First-principles data

NiAl (2 1 1) (Pm3̄m) by RPBE//rev-vdW-DF2 (remark: not checked against measurements) → work function 4.3 eV [experimental value: NiAl (CsCl structure (B2), Pm-3m): work function = 4.81 eV ((110) face, photoemission low-energy cutoff)]
Rh2Si (Pnma), (102) surface, outer planes as cut: Rh/Rh/Si/Si at depths of 0.0/0.5/0.7/0.9 Å, axes: 5.5 × 3.9 × 7.4 Å by RPBE//rev-vdW-DF2 (remark: not checked against measurements) → work function 4.6 eV
RhAl (1 0 0) (Pm3̄m), outer planes as cut: Al/Rh/Al/Rh at depths of 0.0/1.5/3.0/4.5 Å by optB88-vdW//rev-vdW-DF2 (remark: not checked against measurements) → work function 4.2 eV
CoSi2 (Fm-3m), (100) surface, outer planes as cut: Co/Si2/Co/Si2 at depths of 0.0/1.3/2.7/4.0 Å by optB88-vdW//rev-vdW-DF2 (remark: not checked against measurements) → work function 4.3 eV [experimental value: CoSi2 (Fm-3m): work function = 4.4 eV]
RhSi (0 1 1) (Pnma), outer planes as cut: Si2/Si2/Rh2/Rh2 at depths of 0.0/1.1/1.8/2.1 Å, axes: 5.6 × 3.1 × 6.4 Å by RPBE//rev-vdW-DF2 (remark: not checked against measurements) → work function 4.4 eV
CoSi (3 1 0) (P2₁3), outer planes as cut: Si/Co/Si/Co at depths of 0.0/0.1/0.4/0.6 Å by rev-vdW-DF2 (remark: not checked against measurements) → work function 4.8 eV [experimental value: CoSi (P213): work function = 4.87 eV (polycrystal)]
ZrSi₂ (1 3 1) (Cmcm), outer planes as cut: Si2/ZrSi/Si/Zr at depths of 0.0/0.2/2.1/2.2 Å, axes: 3.7 × 14.8 × 3.7 Å by RPBE//rev-vdW-DF2 (remark: not checked against measurements) → work function 4.0 eV [experimental value: ZrSi2 (Cmcm): work function = 3.95 eV]
Mo₅Si₃ (1 0 0) (I4/mcm), outer planes as cut: Mo2/Si2/Mo2/Mo2 at depths of 0.0/0.9/1.4/1.9 Å, axes: 9.7 × 9.7 × 4.9 Å by r²SCAN+rVV10//rev-vdW-DF2 (remark: not checked against measurements) → work function 4.0 eV
VAl₃ (2 1 1) (I4/mmm), outer planes as cut: Al/Al/Al/V at depths of 0.0/0.4/0.8/1.2 Å, axes: 3.8 × 3.8 × 8.3 Å by optB88-vdW//rev-vdW-DF2 (remark: not checked against measurements) → work function 4.4 eV
CuAl₂ (1 0 1) (I4/mcm), outer planes as cut: Al/Cu/Al/Al at depths of 0.0/0.3/0.7/1.9 Å, axes: 6.0 × 6.0 × 4.9 Å by rev-vdW-DF2 (remark: not checked against measurements) → work function 4.7 eV
Ni₂Si (1 0 1) (Pnma), outer planes as cut: Ni/Si/Si/Ni at depths of 0.0/0.3/1.1/1.3 Å, axes: 5.0 × 3.7 × 7.0 Å by rev-vdW-DF2 (remark: not checked against measurements) → work function 4.7 eV [experimental value: Ni2Si (Pnma): work function = 4.9 eV]
Mo (Im-3m), (6 5 -1) surface, unreconstructed, vicinal to (110) by DFT-PBEsol (remark: not checked against measurements) → work function 4.5 eV
PdAl (1 1 0) (P2₁3), outer planes as cut: Pd/AlPd/Al/Al at depths of 0.0/0.7/1.4/1.8 Å by rev-vdW-DF2 (remark: not checked against measurements) → work function 4.8 eV
Ni₂Al₃ (0001) (P3̄m1), outer planes as cut: Al/Ni/Al/Ni at depths of 0.0/1.0/1.7/2.4 Å, axes: 4.0 × 4.0 × 4.9 Å by rev-vdW-DF2 (remark: not checked against measurements) → work function 4.4 eV
PtAl2 (Fm-3m), (100) surface, outer planes as cut: Pt/Al2/Pt/Al2 at depths of 0.0/1.5/3.0/4.4 Å by r²SCAN+rVV10//rev-vdW-DF2 (remark: not checked against measurements) → work function 4.4 eV
Ru (101̄2) (P6₃/mmc), unreconstructed stepped surface, (101̄1) terraces with closely spaced top two planes, PBEsol minimum-energy edge termination with 7-fold coordinated Ru as its least coordinated atom by DFT-PBEsol (remark: not checked against measurements) → work function 4.7 eV [experimental value: Ru (hcp, P63/mmc): work function = 4.68 eV (polycrystal)]